{"formula": "ScSbO4", "sg": "Cmmm", "case": "temperature: 300", "xc": "GGA-PBEsol", "lattice thermal conductivity κl parallel to c at T = 300 K from Boltzmann transport calculations with the PBEsol functional [W/mK]": 43.82}
{"formula": "TaBO4", "sg": "I41/amd, No. 141", "case": "temperature: 300, grain: 1000", "xc": "GGA-PBEsol", "lattice thermal conductivity κl parallel to c at T = 300 K from Boltzmann transport calculations with the PBEsol functional [W/mK]": 52.25}
{"formula": "MgO", "sg": "Fm-3m, No. 225", "case": "temperature: 300", "lab value": "thermal conductivity 60 W/(m K) (295 K)", "xc": "GGA-PBEsol", "lattice thermal conductivity κl parallel to c at T = 300 K from Boltzmann transport calculations with the PBEsol functional [W/mK]": 53.65}
{"formula": "spinel MgCo2O4", "case": "temperature: 300", "xc": "GGA-PBEsol", "lattice thermal conductivity κl parallel to c at T = 300 K from Boltzmann transport calculations with the PBEsol functional [W/mK]": 50.76}
{"formula": "Ag2CdGeS4", "sg": "I-42m, No. 121", "case": "temperature: 300", "xc": "GGA-PBEsol", "lattice thermal conductivity κl parallel to c at T = 300 K from Boltzmann transport calculations with the PBEsol functional [W/mK]": 0.75}
{"formula": "spinel MgRh2O4", "case": "temperature: 300", "xc": "GGA-PBEsol", "lattice thermal conductivity κl parallel to c at T = 300 K from Boltzmann transport calculations with the PBEsol functional [W/mK]": 45.56}
{"formula": "chalcopyrite AgGaTe2", "case": "temperature: 300", "lab value": "thermal conductivity 1 W/(m K) (chalcopyrite, 300 K)", "xc": "GGA-PBEsol", "lattice thermal conductivity κl parallel to c at T = 300 K from Boltzmann transport calculations with the PBEsol functional [W/mK]": 2.48}
{"formula": "calcite-type AlBO3", "sg": "R-3c", "case": "temperature: 300", "xc": "GGA-PBEsol", "lattice thermal conductivity κl parallel to c at T = 300 K from Boltzmann transport calculations with the PBEsol functional [W/mK]": 39.26}
{"formula": "zinc-blende ZnS", "sg": "F-43m", "case": "temperature: 300", "lab value": "thermal conductivity 27 W/(m K) (m-ZnS grade)", "xc": "GGA-PBEsol", "lattice thermal conductivity κl parallel to c at T = 300 K from Boltzmann transport calculations with the PBEsol functional [W/mK]": 40.98}
{"formula": "Tl2Ni2O7", "sg": "Fd-3m, No. 227", "case": "temperature: 300", "xc": "GGA-PBEsol", "lattice thermal conductivity κl parallel to c at T = 300 K from Boltzmann transport calculations with the PBEsol functional [W/mK]": 5.48}
{"formula": "HfSnO4", "sg": "Cmmm, No. 65", "case": "temperature: 300, grain: 20", "xc": "GGA-PBEsol", "lattice thermal conductivity κl parallel to c at T = 300 K from Boltzmann transport calculations with the PBEsol functional [W/mK]": 40.80}
{"formula": "CuZnVO4", "sg": "R3, No. 146", "case": "temperature: 300", "xc": "GGA-PBEsol", "lattice thermal conductivity κl parallel to c at T = 300 K from Boltzmann transport calculations with the PBEsol functional [W/mK]": 1.02}
{"formula": "Be10O7N2", "sg": "P3m1, No. 156", "case": "temperature: 300, grain: 20", "xc": "GGA-PBEsol", "lattice thermal conductivity κl parallel to c at T = 300 K from Boltzmann transport calculations with the PBEsol functional [W/mK]": 70.27}
{"formula": "3R-CuRhO2", "case": "temperature: 300", "xc": "GGA-PBEsol", "lattice thermal conductivity κl parallel to c at T = 300 K from Boltzmann transport calculations with the PBEsol functional [W/mK]": 60.60}
{"formula": "Au3InO6", "sg": "C2/m, No. 12", "case": "temperature: 300", "xc": "GGA-PBEsol", "lattice thermal conductivity κl parallel to c at T = 300 K from Boltzmann transport calculations with the PBEsol functional [W/mK]": 3.86}
{"formula": "rutile GeO2", "case": "temperature: 300, grain: 20", "lab value": "GeO2 (P42/mnm): thermal conductivity 52.9 W/(m K) (film, 1100 nm, along c, 300 K, time-domain thermoreflectance)", "xc": "GGA-PBEsol", "lattice thermal conductivity κl parallel to c at T = 300 K from Boltzmann transport calculations with the PBEsol functional [W/mK]": 55.28}